| Formula | Space group | System | measured | Theory | Result |
|---|---|---|---|---|---|
| orthorhombic Co<sub>3</sub>Ru | Cmc2<sub>1</sub> | - | - | DFT-PBE | density 9.992 g/cm³; mean distance to the nearest neighbour 2.491 Å; lattice constant a 8.144 Å; lattice constant b 5.105 Å; lattice constant c 4.442 Å; mean distance from the Ru site to its 12 nearest neighbours 2.542 Å |
| tetragonal CaO<sub>3</sub>Ti perovskite | - | - | volume 11.76 Å³/atom (298 K, diffraction) | DFT-PBEsol | volume 11 Å³/atom |
| SiGe5N8 | Pm | +0.8% biaxial strain in the (001) plane | - | RPBE | electron effective mass 0.31 m_e |
| monoclinic ordered Sc<sub>0.5</sub>Al<sub>0.5</sub>N | C2/m | - | - | GW (G0W0@PBE) | calculated band gap 1.9 eV |
| tetragonal CuS | P4<sub>2</sub>/mmc | -1% [110] uniaxial strain | - | DFT-PBE | mean transverse strain 0.467 % |
| rhombohedral AgCu<sub>2</sub>Sn | R-3m | external pressure of 1.5 GPa | - | DFT-PBEsol | volume 15 Å³/atom |
| LuNbO4 | P-4m2 | - | - | DFT-PBEsol | lattice constant a 3.526 Å; density 8.468 g/cm³; mean distance to the nearest neighbour 2.058 Å; shortest distance from Nb to its first shell of neighbours 2.001 Å; longest distance from Nb to its first shell of neighbours 2.001 Å |
| trigonal CGe<sub>5</sub>Si<sub>4</sub>Sn<sub>2</sub> | P3m1 | - | - | DFT-r2SCAN | density of states within about 0.4 eV of the Fermi level 0.116 states/eV per atom |
| LiH | Fm-3m | -1% biaxial strain in the (001) plane | unstrained LiH (Fm-3m): static permittivity 13.2 (298 K, 6Li isotope) | DFT-PBEsol | static dielectric constant 14 |
| HfS<sub>4</sub>Sn | - | isolated sheet, in the TiSnS<sub>4</sub> lattice | - | DFT-HSE06 | electron affinity 6.0 eV |
| orthorhombic AuITe<sub>2</sub> | Pmma | -1.6% [010] uniaxial strain | unstrained AuITe2 (Pmma): volume 30.24 Å³/atom (diffraction) | DFT-PBEsol | volume 30 Å³/atom |
| orthorhombic AuCu<sub>2</sub>Sn | Amm2 | (001)-plane biaxial strain: +1% | - | DFT (LDA) | density of states within about 0.2 eV of the Fermi level 0.284 states/eV per atom |
| rhombohedral Sb2Se3 | R-3m | - | Sb2Se3 (Pnma): volume 27.09 Å³/atom (diffraction) | r2SCAN+rVV10 | volume 27 Å³/atom |
| monoclinic GeHf<sub>2</sub>O<sub>6</sub> | C2 | - | - | DFT-PBE | elastic Debye temperature 191.1 K |
| MgO<sub>4</sub>Sn<sub>3</sub> | - | isolated sheet, under an in-plane biaxial strain of -0.75% | - | DFT-HSE06 | calculated smallest direct gap 3.525 eV |
| trigonal ordered In<sub>0.5</sub>Ga<sub>0.5</sub>Sb | P3m1 | - | - | PET-OMat-S (machine-learned potential) | volume 33 Å³/atom |
| orthorhombic CPb<sub>2</sub>Si | Pmm2 | -3.6% [001] uniaxial strain | - | rev-vdW-DF2 | volume 23 Å³/atom |
| orthorhombic ordered VSi<sub>1.5</sub>Ge<sub>0.5</sub> | Amm2 | - | - | PET-OMAD-S (machine-learned potential) | bulk modulus 167 GPa |
| RbInTi2O6 | I-42m | at 4 GPa | - | DFT-PBE | hole mass (harmonic mean over directions) 1.297 m_e |
| rhombohedral AsIMg<sub>2</sub> | R3m | - | - | DFT (LDA) | calculated smallest direct gap 0.758 eV |
| CsV3SbO9 | Pmn21 | - | - | PBE+U | magnetic moment 0.2 μB/atom |
| monoclinic ordered PbS<sub>0.8</sub>Se<sub>0.2</sub> | C2/m | (001)-plane biaxial strain: +1.5% | - | DFT (LDA) | energy relative to the unstrained cell 3.991 meV/atom; mean in-plane stress, positive in tension 1.678 GPa |
| Ta2SbVO10 | Pm | at 5 GPa | - | DFT (LDA) | lattice constant a 6.063 Å; lattice constant b 3.676 Å; lattice constant c 7.066 Å; density 7.346 g/cm³; mean distance to the nearest neighbour 1.877 Å; shortest distance from O to its first shell of neighbours 1.765 Å |
| tetragonal BiCu<sub>2</sub>PS<sub>2</sub> | I4/mmm | - | - | DFT-PBEsol | density 5.904 g/cm³; mean distance to the nearest neighbour 2.441 Å; lattice constant a 3.872 Å; lattice constant c 16.18 Å; mean distance from the Bi site to its 6 nearest neighbours 2.764 Å |